First-principles data

MACE-MPA-0 (machine-learned potential) predicts that CaGe2O6Pb [P4/mmm] has a V/N of 11.4 Å³/atom.

PBEsol predicts that HgMnSSe [Cm] (remark: doubtful: the gap is so narrow that the bands may be crossed or inverted) has a calculated bandgap energy of 0.10 eV.

PET-MAD-S 1.6 (machine-learned potential) gives HgMg2SeTe2 [I-4m2] (+1.2% biaxial strain in the (001) plane) a V/N of 31.9 Å³/atom.

CHGNet 0.3.0 (machine-learned potential) gives 4H diamond (C) [P63/mmc] a Hill shear modulus of 219.5 GPa, a Young's modulus E in the Hill approximation of 542.0 GPa, an elastic tensor component C11 of 640.8 GPa, an elastic tensor component C12 of 217.3 GPa, an elastic tensor component C13 of 134.7 GPa and an elastic tensor component C33 of 814.1 GPa. In the lab, C (Fd-3m) shows a shear modulus of 535.1 GPa (single crystal, 0 K). In the lab, C (diamond, Fd-3m) shows a Young's modulus of 1000 GPa (298 K).

rSCAN gives CdCu4O5 [I-4m2] a calculated bandgap energy of 0.00 eV.

PBE gives Pb4SSeTe2 [Pmm2] (-1.6% biaxial strain in the (001) plane) a maximum distance from S to its first-shell neighbors of 3.149 Å and a strain perpendicular to the (001) plane of 1.217 %.

PBEsol gives w-BN a V/N of 5.9 Å³/atom. Experimentally, BN (F-43m) has a volume of 5.91 Å³/atom (diffraction).

PBE gives CdZn3STe3 [Pmm2] a V/N of 28.4 Å³/atom.

PET-OMat-S (machine-learned potential) predicts that LiNbS3 [R-3] has a V/N of 20.0 Å³/atom.

PBE+D3 gives KLaO2 [R-3m] an electron effective mass m* of 0.82 m_0.

PET-OMat-S+D3(BJ) (machine-learned potential) predicts that In5GaN6 [P31m] has a V/N of 15.0 Å³/atom.

MACE-MPA-0 (machine-learned potential) gives Ba2CuO6Te [I4/mmm] (+1% biaxial strain in the (110) plane) (remark: doubtful: it relaxed to a cell whose proportions differ from the given one's by over 8%) a strain energy of 1.143 meV atom⁻¹ and a ⟨σ∥⟩ (tension positive) of 1.246 GPa.

PBE predicts that Ti2HfC3 [I4/mmm] has a V/N of 11.1 Å³/atom.

PBE+U+D3 gives AuBiO2 [P4mm] (remark: doubtful) a N(E) within ~0.2 eV of EF of 0.159 states/eV per atom.

r2SCAN gives MgNiO2 [C2/m] (remark: not the ground state) an average distance from the Ni site to its 6 nearest neighbors of 2.099 Å.

PBE gives LaNaO6Ti2 [P4/mmm] a bulk modulus of 177 GPa.

r2SCAN predicts that Al2HfO6Sr [R32] has an E_form of -3.28 eV/atom.

AM05 gives ordered Ru2Ge0.5Si0.5 [P-6m2] a net magnetic moment μ of 0.22 Bohr magnetons per atom.

LDA gives MnNiP [P-62m] a length of lattice vector a of 5.722 Å, a c of 3.372 Å, a ρ of 7.533 g/cm3, an average distance from each atom to its closest neighbor of 2.213 Å, a shortest Mn nearest-neighbour distance of 2.292 Å and a maximum distance from Mn to its first-shell neighbors of 2.624 Å.

PBE gives rutile-type O2Zr [P42/mnm] (remark: doubtful: it includes the strain energy of another functional's geometry) a ΔE relative to P21/c of 49.06 meV atom⁻¹.

PET-MAD-S 1.6 (machine-learned potential) gives HfO2 [Pca21] (-2% biaxial strain in the (001) plane) a V/N of 10.8 Å³/atom. As measured, unstrained HfO2 (P21/c) has a volume of 11.53 Å³/atom (diffraction).

PBEsol gives Ag5CuGe2 [Pmm2] (on the lattice of Ag5CuSn2) a calculated bandgap energy of 0.00 eV.

PBEsol predicts that InN3ScY [P3m1] (-1% uniaxial strain along [0001]) has a length of lattice vector a of 3.329 Å, a c of 7.870 Å, a ρ of 6.390 g/cm3, an average distance from each atom to its closest neighbor of 2.303 Å, a shortest Sc nearest-neighbour distance of 2.249 Å and a maximum distance from Sc to its first-shell neighbors of 2.314 Å.

rSCAN gives Al4CuRh [I422] (-2% uniaxial strain along [110]) a N(E) within ~0.2 eV of EF of 0.361 states/eV per atom.